r2SCAN, at 300 K with vibrations predicts that Ba4Si23 [Pm-3n, no. 223] has a V(300 K) from r2SCAN with phonon contributions of 20.88 Å³ per atom.

r2SCAN, at 300 K with vibrations predicts that thortveitite-type lutetium pyrosilicate has a V(300 K) from r2SCAN with phonon contributions of 12.61 Å³ per atom. When it is measured, the volume is 12.51 Å³/atom (293 K, diffraction).

r2SCAN, at 300 K with vibrations gives Pt3CoO6 [Cmmm, no. 65] a V(300 K) from r2SCAN with phonon contributions of 11.25 Å³ per atom.

r2SCAN, at 300 K with vibrations predicts that Al4Cu3Co [P4/mmm, no. 123] has a V(300 K) from r2SCAN with phonon contributions of 12.71 Å³ per atom.

r2SCAN, at 300 K with vibrations gives ZrTiN [I41md] a V(300 K) from r2SCAN with phonon contributions of 14.75 Å³ per atom.

r2SCAN, at 300 K with vibrations predicts that Al4Fe3Mn2 [I4/mmm, no. 139] has a V(300 K) from r2SCAN with phonon contributions of 13.15 Å³ per atom.

r2SCAN+rVV10, at 300 K with vibrations gives MgTe [F-43m] a V(300 K) from r2SCAN with phonon contributions of 33.62 Å³ per atom. When MgTe (P63mc) is measured, the volume is 33.00 Å³/atom (diffraction).

r2SCAN, at 300 K with vibrations gives Al2FeSc6 [Fm-3m, no. 225] a V(300 K) from r2SCAN with phonon contributions of 21.68 Å³ per atom.